Compound & Space group & Case & expt. & Theory & Energy of formation [eV per atom] \\
\hline
Li2MnSnSe4 & Pmn21 & - & - & r2SCAN & -1.0 \\
hexagonal Hf2MoRe3 & #194 & - & - & PBE & -0.3 \\
rhombohedral Ni13O14 & #148 & - & - & r2SCAN+U & -1.2 \\
orthorhombic MnFeNiAs & #63 & - & - & r2SCAN & -0.2 \\
elpasolite Cs2NaCeCl6 & - & - & formation enthalpy = -2389 kJ/mol (ideal cryolite (elpasolite), cubic, single crystal, 298 K, solution calorimetry with thermochemical cycle) & r2SCAN+rVV10 & -2.5 \\
monoclinic RbNaTiO3 & #15 & - & - & r2SCAN & -2.7 \\
tetragonal CaFe4S2 & #136 & - & - & r2SCAN & -0.5 \\
Tl2S & P-3m1 & - & Tl2S (anti-CdI2 type): formation enthalpy = -97 kJ/mol & r2SCAN+rVV10 & -0.4 \\
triclinic HfNb2Br6 & #1 & NSP calculation & - & r2SCAN+D4 & -1.1 \\
K2CoO3 & Cmcm & - & - & r2SCAN+U & -1.4 \\
Ca2FeCdSn2 & P4/nmm & - & - & r2SCAN & -0.4 \\
monoclinic CaCoF4 & #13 & - & - & r2SCAN+U & -3.3 \\
BeMnAlO4 & P21 & - & - & r2SCAN+U & -2.8 \\
trigonal Cs3MoF6 & #163 & - & - & PBE & -2.6 \\
monoclinic BaBiO(BO3) & #12 & - & - & r2SCAN & -2.4 \\
monoclinic TbCl2F & #15 & - & - & r2SCAN & -3.3 \\